compound & symmetry & system & method & remark & result & experimental value \\
\hline
tetragonal Sc-Ti-Ru compound ScTiRu$_{2}$ & P4/mmm, #123 & - & PBEsol & - & DOS within ~0.4 eV of E$_{F}$ 0.504 states/eV per atom; Voigt–Reuss–Hill shear modulus 90.45 GPa; VRH Young's modulus 235.0 GPa; highest phonon frequency at q = 0 for the cell used in the calculation 318.3 cm⁻¹; ν$_{H}$ 0.299; polycrystalline longitudinal sound velocity 6.203 km s⁻¹ & - \\
hexagonal zinc sulfide & - & at 10 GPa & LDA & - & average volume per atom 16.8 A^3/atom & ZnS (P63mc) at ambient pressure: volume = 19.81 Å³/atom (diffraction) \\
Sc2GaAlN4 & R3m & - & PET-MAD-S 1.6 (machine-learned potential) & - & formation energy -1.49 eV per atom & - \\
trigonal zirconium molybdenum aluminum nitride Zr$_{3}$MoAl$_{2}$N$_{2}$ & P3m1, #156 & - & PBEsol & - & DOS within ~0.2 eV of E$_{F}$ 0.382 states/eV per atom & - \\
rhombohedral tin silicide SnSi$_{3}$ & R3m, #160 & - & SCAN & - & theoretical band gap E$_{g}$ 0.32 eV & - \\
orthorhombic Ba-Sn compound BaSn & Cmcm, #63 & - & LDA & - & average volume per atom 36.9 A^3/atom & volume = 38.53 Å³/atom (diffraction) \\
Sc2AlC2 & I4/mmm & - & PBEsol & - & in-plane ρ$_{0}$ × λ (⊥ c) 11.72 10⁻¹⁶ Ω m²; c-axis resistivity scaling figure of merit (ρ$_{0λ}$) 10.37 10⁻¹⁶ Ω m²; ν$_{H}$ 0.216; polycrystalline longitudinal sound velocity 8.730 km s⁻¹; transverse wave speed c$_{T}$ in a polycrystalline solid 5.253 km s⁻¹; Θ$_{D}$ (elastic) 727.7 K & - \\
tetragonal gallium aluminum antimonide GaAlSb$_{2}$ & I$\bar{4}$2d, #122 & - & PBEsol & doubtful & m$_{e}$* 0.05 m0 & - \\